Simulation summary

compound, space group, system, method, electron affinity [eV], observed
MgZn2O3, C2, "(100) surface, 14.5 Å film", PBE, 3.90, -
alpha-quartz silicon dioxide (0001) surface, -, 5.5 Å thick layer, PBEsol, 4.77, SiO2 (amorphous): electron affinity 0.9 eV (298 K)
vacancy-ordered double perovskite cesium tin(IV) bromide (111) surface, Fm3̄m, 6.2 Å thick layer, r2SCAN, 4.33, -
chalcopyrite MgSiAs2, I-42d, "(110) surface, 10.5 Å film", PBEsol, 4.31, -
orthorhombic zinc germanium nitride (010) surface, -, 9.7 Å thick layer, revPBE, 4.34, -
zinc blende indium(III) phosphide (110) surface, F4̄3m, 10.5 Å thick layer, LDA, 4.46, "electron affinity 4.4 eV ((110) face, derived from the photoelectric threshold)"
diamond cubic Si, Fd-3m, "(111) surface, 12.6 Å film, hydrogen-capped", HSE06, 3.51, -
cristobalite-like germanium diselenide (110) surface, I4̄2d, 8.1 Å thick layer, PBE, 4.40, -